Computed values

Task: estimate the CAM-B3LYP+SOC result for a neutral Ga-on-In antisite (site 1 of 2) in In2GaAsSb2 (P-4m2) (24-atom cell).
Answer: calculated widest gap near the Fermi level 1.787 eV and calculated gap between filled and empty levels 1.787 eV

Q: What does r2SCANh+SOC give for Ag substituting for Cu in CuAu-ordered CuInS2 (P-4m2) (25% Ag)?
A: The calculated widest gap near the Fermi level is 1.002 eV and the calculated gap between filled and empty levels is 1.002 eV.
In the lab, undoped CuInS2 (chalcopyrite, I-42d) shows a band gap of 1.5 eV.

Q: What does DD-r2SCANH give for P replacing Ga (P_Ga) in hexagonal YGaO3 (#185) (1 in every 6 substituted)?
A: The calculated widest gap near the Fermi level is 4.414 eV and the calculated gap between filled and empty levels is 4.414 eV.

Q: What does HSE06 give for Sc replacing Sn (Sc_Sn) in cubic BaSnO3 (#221) (1 in every 8 substituted) (remark: doubtful: the moment doesn't fit the electron count, so bands are partly filled on this k-mesh)?
A: The calculated widest gap near the Fermi level is 3.216 eV, the calculated gap between filled and empty levels is 0.000 eV, the net spin moment of the cell is 0.500 μB and the largest spin moment on one atom is 0.072 μB.
In experiments on undoped BaSnO3 (perovskite, Pm-3m), the band gap is 3.1 eV.

Q: What does HISS give for a neutral Al-on-In antisite (next to 4 As) in In3AlAs3Sb (Pm) (32-atom cell)?
A: The calculated widest gap near the Fermi level is 0.883 eV and the calculated gap between filled and empty levels is 0.883 eV.

Q: What does HSE06 give for Sr substituting for Rb in RbTe (Pbam) (1 in 16) (remark: doubtful: the cells may be in different spin or electronic states, so their differences needn't come from the stated change)?
A: The calculated widest gap near the Fermi level is 1.239 eV.

Task: estimate the DD-r2SCANH result for Mg2SiO4 (#36).
Answer: calculated widest gap near the Fermi level 8.797 eV and calculated gap between filled and empty levels 8.797 eV
In experiments on Mg2SiO4 (forsterite, Pnma), the band gap is 8.7 eV (300 K, normal-incidence specular reflectance).

Task: estimate the DD-RSH-CAM result for As replacing vanadium (As_V) in α-V2O5 (#59) (25% As substitution).
Answer: calculated widest gap near the Fermi level 3.760 eV and calculated gap between filled and empty levels 3.760 eV
Experiment gives undoped V2O5 (orthorhombic layered (Pmmn)) an optical gap of 2.3 eV (single crystal, 300 K, transmission EELS).

Task: estimate the WC result for Re substituting for Si in stishovite (SiO2) (P42/mnm) (1 in 16).
Answer: calculated widest gap near the Fermi level 2.251 eV and calculated gap between filled and empty levels 0.226 eV
As measured, undoped SiO2 (P42/mnm) has an optical gap of 8.75 eV (single crystal, 290 K, optical absorption threshold).

Q: What does WC give for LiMgInO3 (#44)?
A: The calculated widest gap near the Fermi level is 2.537 eV and the calculated gap between filled and empty levels is 2.537 eV.

Task: estimate the HSE06 result for Mg3Y2Si3N8 (#6).
Answer: calculated widest gap near the Fermi level 2.362 eV and calculated gap between filled and empty levels 2.362 eV

Task: estimate the DD-RSH-CAM result for Ca2VO3 (Immm).
Answer: calculated widest gap near the Fermi level 4.635 eV, calculated gap between filled and empty levels 4.635 eV and largest spin moment on one atom 2.464 μB

Q: What does DD-r2SCANH give for a neutral Li vacancy defect (Vac_Li) in Li3TaO4 (#217) (32 atoms/cell) (remark: doubtful: the moment doesn't fit the electron count, so bands are partly filled on this k-mesh)?
A: The calculated widest gap near the Fermi level is 5.635 eV, the calculated gap between filled and empty levels is 0.000 eV, the net spin moment of the cell is 0.750 μB and the largest spin moment on one atom is 0.222 μB.
Measurements on undoped Li3TaO4 (alloy, Fm-3m) find a band gap of 4.65 eV.

Task: estimate the r2SCAN50 result for CaTiF6 (#148).
Answer: calculated widest gap near the Fermi level 11.24 eV and calculated gap between filled and empty levels 11.24 eV

Task: estimate the r2SCANh result for vanadium replacing W in WOCl4 (#79) (1 in every 5 substituted).
Answer: calculated widest gap near the Fermi level 1.580 eV, calculated gap between filled and empty levels 0.645 eV, net spin moment of the cell 1 μB and largest spin moment on one atom 0.216 μB

Task: estimate the optPBE-vdW result for Si (#11).
Answer: calculated widest gap near the Fermi level 0.901 eV and calculated gap between filled and empty levels 0.901 eV
In experiments on Si (diamond, Fd-3m), the band gap is 1.11 eV (298 K).

Task: estimate the HSE06 result for Hg replacing In (Hg_In) (site 2 of 3) in In2S3 (#141) (1 in every 16 substituted).
Answer: calculated widest gap near the Fermi level 1.490 eV, calculated gap between filled and empty levels 0.000 eV and largest spin moment on one atom 0.157 μB
When undoped In2S3 (β, I41/amd) is measured, the band gap is 2.0 eV.

Q: What does r2SCAN give for Ga replacing Mg (Ga_Mg) in antifluorite Mg2C (1 in every 16 substituted)?
A: The calculated widest gap near the Fermi level is 1.055 eV and the calculated gap between filled and empty levels is 0.000 eV.

Q: What does HSE12s give for HgZn3S3Te (#156)?
A: The calculated widest gap near the Fermi level is 0.781 eV and the calculated gap between filled and empty levels is 0.781 eV.

Q: What does HSE06 give for Se replacing Br (Se_Br) in Ac2PH2Br (#164) (1 in every 4 substituted)?
A: The calculated widest gap near the Fermi level is 2.175 eV and the calculated gap between filled and empty levels is 0.000 eV.

Task: estimate the HSE06 result for a neutral N vacancy (next to 5 Sc and 1 Y) in Y2Sc4InN7 (C2/m) (42-atom cell).
Answer: calculated widest gap near the Fermi level 1.099 eV and calculated gap between filled and empty levels 0.000 eV

Task: estimate the HSE06 result for Bi replacing Sn (Bi_Sn) (site 3 of 5) in SiSn (#5) (1 in every 15 substituted).
Answer: calculated widest gap near the Fermi level 0.348 eV and calculated gap between filled and empty levels 0.000 eV

Q: What does r2SCAN+D4 give for RaBiO2I (#63)?
A: The calculated widest gap near the Fermi level is 3.337 eV and the calculated gap between filled and empty levels is 3.337 eV.

Task: estimate the HSE06 result for SnGe4Se2Te3 (#160).
Answer: calculated widest gap near the Fermi level 0.271 eV and calculated gap between filled and empty levels 0.271 eV

Task: estimate the WC result for Sc3VO6 (#148).
Answer: calculated widest gap near the Fermi level 2.720 eV and calculated gap between filled and empty levels 0.000 eV

Q: What does PBEsol+D3 give for a neutral S-on-Ag antisite in RbAgZnS2 (Cmme) (40-atom cell)?
A: The calculated widest gap near the Fermi level is 1.740 eV and the calculated gap between filled and empty levels is 0.000 eV.
In the lab, undoped RbAgZnS2 (alloy, I4/mmm) shows a band gap of 2.05 eV (UV-vis diffuse reflectance).

Q: What does ωB97X give for Cd replacing Zn (Cd_Zn) (site 4 of 4) in HgZnSe2 (#156) (1 in every 12 substituted)?
A: The calculated widest gap near the Fermi level is 4.885 eV and the calculated gap between filled and empty levels is 4.885 eV.

Q: What does GW (G₀W₀@r2SCAN) give for Se replacing Ge (Se_Ge) in GeS2 (#137) (1 in every 8 substituted)?
A: The calculated widest gap near the Fermi level is 2.269 eV and the calculated gap between filled and empty levels is 2.269 eV.
Measurements on undoped GeS2 (phase not stated) find a band gap of 3.4 eV.

Task: estimate the PBE0 result for enargite-type Cu3PSe4.
Answer: calculated widest gap near the Fermi level 1.972 eV and calculated gap between filled and empty levels 1.972 eV
Measurements on it find a band gap of 1.35 eV (optical band gap).

Q: What does r2SCAN give for monoclinic Ga2Se3?
A: The calculated widest gap near the Fermi level is 1.623 eV and the calculated gap between filled and empty levels is 1.623 eV.
In the lab, it shows a band gap of 1.96 eV (β, 300 K, indirect, electroabsorption).

Task: estimate the HSE06 result for a neutral O vacancy defect (Vac_O) (next to 2 Ti) in SrMg2Ti2O7 (#44) (24 atoms/cell).
Answer: calculated widest gap near the Fermi level 2.283 eV and calculated gap between filled and empty levels 1.105 eV

Q: What does HISS give for Mn2Cr3FeO8 (#166)?
A: The calculated widest gap near the Fermi level is 3.414 eV, the calculated gap between filled and empty levels is 3.414 eV and the largest spin moment on one atom is 4.222 μB.